According to PBE, SrGa4 (I4/mmm) has a cell volume per atom of 21.8 A^3/atom. As measured, it has a volume of 21.19 Å³/atom (diffraction).
At the r2SCAN level, Ba2ScOsO6 (I4/mmm) shows an E_form of -2.78 eV/atom.
At the r2SCAN level, NaCu4FeO8 (F-43m) shows a computed Eg^dir of 0.94 eV.
According to r2SCAN+U, Ba5Mn3O12 (R-3m) has a highest magnetic moment on any atom of 2.55 Bohr magnetons, a saturation magnetic polarisation Js of 0.00 T and a magnetic energy difference ΔE = E_other − EFM (lowest-energy other order) of -1 meV per magnetic atom.
At the PBE level, EuPt2In (P63/mmc) shows a mass density of 12.59 g/cm^3, a ΔE vs. competing phases of 58 meV atom⁻¹, an energy of cohesion of 4.60 eV/atom and a DOS at EF of 1.09 per eV per atom.
At the r2SCAN+rVV10 level, Ag3LuTe3 (R-3c) shows a cell volume per atom of 26.6 A^3/atom.
At the r2SCAN level, CaLa3Co3C3 (Imm2) shows a cell volume per atom of 20.5 A^3/atom.
At the HSE06 level, SrSn2As2 (P-3m1) shows a computed E_gap of 0.11 eV.